Simulation summary

Bi1 Nb1 O6 Sn2 (R3, no. 146), 2D slab, 2 layers
functional: r2SCAN+rVV10
energy of cleavage: 0.27 J/m^2

Br5 Cd1 Cl1 Ti1, 2D slab
functional: GGA-PBEsol
ΔH_f: -1.23 eV atom⁻¹

Al2 As2 Ga1 P1 (010) (Imm2, no. 44), 6.0 Å film
functional: PBE+SOC
IP: 5.35 eV

hafnium ditelluride (P-3m1, no. 164), Ti atom occupying a Hf lattice site (Ti_Hf), 1 in 9
functional: PBE+D3(BJ)
energy of substitution: 0.47 eV

In2 S1 Te1 (100) (Pmn21, no. 31), 6.3 Å film
functional: rev-vdW-DF2
electron affinity (EA): 4.92 eV

Cd1 Se2 Zn1 (P-4m2, no. 115)
functional: GGA-PBEsol
calculated E_gap: 0.57 eV
experimental value: Cd1 Se2 Zn1 (alloy, F-43m): band gap = 2.1 eV (experimental value quoted from Adachi's 2009 compilation)

Al1 As3 Sc2 (001) (Immm, no. 71), 17.2 Å film
functional: GGA-PBEsol
remark: doubtful: it includes the strain energy of another functional's geometry
surface formation energy: 1.26 J/m^2

Mo2 Nb1 S8 W1 (P3m1, no. 156), neutral S vacancy (V_S) (site 4 of 8), 36-atom cell, from the pure elements
functional: MACE-MPA-0 (machine-learned potential)
remark: doubtful: it includes the strain energy of another functional's geometry
formation energy: 1.71 eV